Computed values

formula & symmetry & system & theory & remark & result & observed \\
\hline
TiTa₂Mo₅ & I4/mmm & - & r²SCAN & - & average DOS within approximately ±0.4 eV of the Fermi level 0.798 states/eV per atom & - \\
IrB & - & (11-20)-oriented film, t ≈ 14 Å, outermost Ir atoms replaced with Rh & r²SCAN & - & average DOS within approximately ±0.2 eV of the Fermi level 0.450 states/eV per atom & - \\
Pt₈Cu₃Ag & P-4m2 & - & EAM (force field) & - & mean atomic volume 14.9 Å³/atom & - \\
Co4PdAl5 & P4/mmm & (101) surface, 8.3 Å film & r2SCAN+rVV10 & doubtful: it includes the strain energy of another functional's geometry & surface energy 2.65 J m⁻² & - \\
HoOH & F-43m & (110) surface plane, film 5.5 angstroms in thickness & GGA-PBEsol & doubtful: the run may have ended in a false, metastable or unconverged electronic or spin state & ionization potential (IP) 3.78 eV & - \\
Pd₂In & Pnma & - & PET-OMAD-S (machine-learned potential) & - & ΔHf -0.53 eV/atom & formation enthalpy -181.2 kJ/mol, or -0.6261 eV/atom (powder, 320 K, liquid-tin solution calorimetry) \\
ordered Cd₀.₃₇₅Zn₀.₆₂₅Te & Pmm2 & - & HSE & - & calculated maximum gap around the Fermi energy 1.836 eV; calculated E_LUMO − E_HOMO 1.836 eV & - \\
TiZnGa & P-6m2 & - & PET-OMat-S (machine-learned potential) & - & ΔHf -0.33 eV/atom & - \\